Within DFT (PBEsol), PdSe (space group No. 84) (+2% [100] uniaxial strain) is found to have a volume of 19.6 A^3/atom. Measurements on unstrained PdSe (P42/mbc) find a volume of 19.50 Å³/atom (153 K, diffraction).

ordered Sn0.5Ge0.5Se0.5Te0.5 (space group No. 160) ((0001) biaxial strain, ε = -1.5%) was studied in DFT (PBEsol), where its length of lattice vector a equals 4.115 Å, its unit-cell edge length c equals 21.21 Å, its theoretical density equals 6.372 g/cm^3, its ⟨dNN⟩ equals 2.831 Å, its minimum first-shell distance around Ge equals 2.830 Å and its distance from germanium to the furthest atom in its first coordination sphere equals 2.965 Å.

Within r2SCAN meta-GGA, KLaRu2O6 (space group No. 121) ((001) biaxial strain, ε = +1.5%) is found to have a volume of 12.4 A^3/atom.

Y2CoC4 (space group No. 72) was studied in DFT (PBE), where its E_f equals -0.29 eV/atom.

Within DFT (PBE), TbCoGa5 (space group No. 123) is found to have a volume of 17.4 A^3/atom.

Within r2SCAN meta-GGA, Ba3MnSb2O9 (space group C2/c) is found to have a highest spin magnetic moment among all atomic sites of 4.510 Bohr magnetons. Experimentally, it has an ordered moment of 4.08 μB (for Mn, 2.3 K, powder neutron diffraction).

Nb3CS2 (space group No. 164) was studied in DFT (PBEsol), where its E_f equals -0.76 eV/atom.

Within DFT (PBEsol), Ba2PbSnO6 (space group No. 225) is found to have a theoretical density of 7.784 g/cm^3, a ⟨dNN⟩ of 2.248 Å, a length of lattice vector a of 8.408 Å and a mean Pb-site bond distance (CN = 6) of 2.149 Å.

TaW2MoS8 (space group No. 187) was studied in PBE+D3(BJ), where its E_f equals -1.02 eV/atom.

Within optB88-vdW, ThTe2 (space group No. 62) is found to have a volume of 32.0 A^3/atom.

YNb (space group No. 8) (-2% [100] uniaxial strain) was studied in MACE-MPA-0 (machine-learned potential) (remark: doubtful: it relaxed to a cell whose proportions differ from the given one's by over 8%), where its strain energy Es equals 1.818 meV/atom and its uniaxial normal stress (compression negative) equals -1.222 GPa.

ordered AlP0.5As0.5 (space group No. 156) was studied in r2SCAN meta-GGA (remark: doubtful), where its CBM effective mass equals 0.32 m0.

Within r2SCAN meta-GGA, Sc8P3I3 (space group C2/m) (-1.5% uniaxial strain along [001]) is found to have a computed band-gap energy of 0.00 eV.

Re2AlB2 (space group No. 65) was studied in AM05 (remark: doubtful: it includes the strain energy of another functional's geometry), where its E_f equals -0.26 eV/atom.

Within DFT (PBE), InGaAsSb (space group R3m) is found to have a length of lattice vector a of 4.385 Å, a unit-cell edge length c of 21.67 Å, a theoretical density of 5.264 g/cm^3, a ⟨dNN⟩ of 2.654 Å, a minimum first-shell distance around Sb of 2.688 Å and a distance from antimony to the furthest atom in its first coordination sphere of 2.783 Å.

TiTaCSi (space group No. 160) (P = 1.5 GPa) was studied in DFT (PBE), where its length of lattice vector a equals 3.070 Å, its unit-cell edge length c equals 19.91 Å, its theoretical density equals 8.245 g/cm^3, its ⟨dNN⟩ equals 2.286 Å, its minimum first-shell distance around Si equals 2.755 Å and its distance from silicon to the furthest atom in its first coordination sphere equals 3.070 Å.